Simulation summary

With PET-OMAD-S (machine-learned potential), we obtain for Mg substituting for In in Hf2Pd3In (P-3m1) (1 in 6) a substitution energy of -0.04 eV.

With vdW-DF-C09, we obtain for the (001) surface of IrBi2 (C2/m) (11.7 Å film) a work function of 3.88 eV.

With BEEF-vdW, we obtain for TaTi6Nb5Al12 (I4mm) an electronic density of states near the Fermi level (within about 0.4 eV) of 0.704 states/eV per atom.

Calculations on Mn2Fe4Ga2C (P4/mmm) with r²SCAN yield a formation energy per atom of -0.11 eV per atom.

Calculations on Zn on the Cu site (site 3 of 3) in Cu₉LaSr₂ (#12) (1 in 27) with HSE06 yield an electronic density of states near the Fermi level (within about 0.4 eV) of 0.408 states/eV per atom.

Calculations on a neutral Ir monovacancy in Al₆CuIr (#123) (32-atom cell) with HSE06 yield an electronic density of states near the Fermi level (within about 0.4 eV) of 0.297 states/eV per atom.

With HSE06, we obtain for Sr2SnS3 (C2/c) a computed electronic band gap of 2.53 eV.

With PBEsol, we obtain for a neutral Cl monovacancy in a sheet of HgTeCl (36-atom cell) a z_max − z_min of the atomic positions of 3.396 Å, a mean radial displacement of the defect's first coordination shell (positive outward) of 0.563 Å and a maximum host-atom displacement of 0.634 Å.

Calculations on Bi on the Ge site (site 2 of 8) in ordered Sn₀.₂₅Si₀.₂₅Ge₀.₅ (#156) (1 in 24) with MACE-MPA-0 (machine-learned potential) yield a substitution energy of 0.82 eV.

In experiments on bulk Co (A1, Fm-3m), the band gap is 0 eV (metallic, no gap). With HSE06, we obtain for the (111) surface of beta-Co (4.0 Å film) a computed electronic band gap of 0.00 eV.

With r²SCAN+D4, we obtain for a neutral As monovacancy (site 4 of 7) in Al₆BAs₇ (#160) (56-atom cell) a largest on-site spin moment of 0.096 μB.

Measurements on PbO (P4/nmm) find a volume of 19.64 Å³/atom (2 K, diffraction). With SCAN, we obtain for PbO (#225) an average volume per atom of 17.7 Å³/atom.

Calculations on CuSrSb (#194) with HSE06 yield a computed electronic band gap of 0.42 eV.

Calculations on Sb substituting for S (site 3 of 7) in a sheet of W5S7Se3 (1 in 14) with HISS yield a computed largest energy gap near the Fermi level of 1.770 eV, a computed HOMO-LUMO gap of 0.518 eV, a total spin magnetic moment of the cell of 1 μB and a largest on-site spin moment of 0.215 μB.

With BEEF-vdW, we obtain for the (10-10) surface of Ga₄NiRh₂La (#166) (6.0 Å film) a work function of 4.16 eV.

Calculations on a neutral O monovacancy (next to 2 Cr and 1 Zr) in Cr₂TaZrO₈ (#65) (24-atom cell) with PBEsol yield an electronic density of states near the Fermi level (within about 0.4 eV) of 0.173 states/eV per atom, a spin polarization ratio near the Fermi energy of 98.10 %, a total spin magnetic moment of the cell of 12 μB and a largest on-site spin moment of 2.395 μB.